First-principles data

Compound	Space group	Case	Theory	Remark	Maximum zone-center phonon frequency (no LO-TO splitting) [cm⁻¹]	experiment
InGaAsSb	Pmm2	-	PBE	without LO-TO splitting	236	-
GaAlNP	P3m1	-	PBE	without LO-TO splitting	546	-
BO2N	-	2D slab, -0.5% uniaxial strain in its plane, at right angles to a shortest lattice vector	rev-vdW-DF2	without LO-TO splitting	1280	-
Li2AsBiO6	R3	-	PET-OMAD-S+D3(BJ) (machine-learned potential)	without LO-TO splitting	640	-
As2Se3	C2/m	-	PBE+D3(BJ)	without LO-TO splitting	241	-
HfSi2O6	C222	-	PBEsol	without LO-TO splitting	1148	-
sodium magnesium fluoride (NaMgF3)	Pm-3m	-	PBE	without LO-TO splitting	520	-
zirconium platinum sulfide (ZrPtS4)	P2/m	-	PET-MAD-S 1.6+D3(BJ) (machine-learned potential)	without LO-TO splitting	339	-
SnSiGe2	P3m1	+1% biaxial strain in the (0001) plane	GFN1-xTB (tight binding)	without LO-TO splitting	298	-
PbGe2SiO8	Pmmm	-	SevenNet-l3i5 (machine-learned potential)	without LO-TO splitting	832	-
GeSi5	I-4m2	-1.5% biaxial strain in the (110) plane	Tersoff (force field)	without LO-TO splitting	539	-
barium titanium tantalum oxide (Ba2TiTaO6)	P4/mmm	+1.12% shear strain between [100] and [001]	PBE	without LO-TO splitting	584	-
galena (PbS)	Fm-3m	-	r2SCAN	without LO-TO splitting	63	highest zone-centre phonon 65.04 cm⁻¹ (300 K, zone-centre TO phonon)
Sn2SbVO6	Pmm2	-	SevenNet-0 (machine-learned potential)	doubtful: it relaxed to a cell whose proportions differ from the given one's by over 8%; without LO-TO splitting	724	-
In8Se5S3	P3m1	-	PBE+D3(BJ)	without LO-TO splitting	268	-
hexagonal K3Bi	P63/mmc	on the lattice of K3Sb	CHGNet 0.3.0+D3(BJ) (machine-learned potential)	without LO-TO splitting	122	-
GeZrO4	Cmmm	-	LDA	without LO-TO splitting	806	GeZrO4 (I41/a): highest zone-centre phonon 802 cm⁻¹ (powder, Raman spectroscopy)
CsCl-type ZrRh	-	-	PBEsol	without LO-TO splitting	164	-
tantalum arsenide (TaAs)	P-6m2	+1.5% biaxial strain in the (0001) plane	PBE	without LO-TO splitting	239	TaAs (I41md): highest zone-centre phonon 261 cm⁻¹ (at room temperature, by polarised Raman scattering, on a single crystal)
scandium aluminum carbide (ScAl3C3)	P6_3/mmc	-1% uniaxial strain along [0001]	r2SCAN	without LO-TO splitting	865	-
strontium aluminum lead oxide (SrAl2PbO6)	P4/mmm	-	SevenNet-l3i5 (machine-learned potential)	without LO-TO splitting	648	-
wurtzite AlP	-	at 0.5 GPa	PBEsol	without LO-TO splitting	436	-
Mg5S4Se	I4/mmm	-	LDA	without LO-TO splitting	354	-
Ta-Nb-Mo-Co compound Ta2NbMoCo8	P3m1	-	PET-OMat-S (machine-learned potential)	without LO-TO splitting	364	-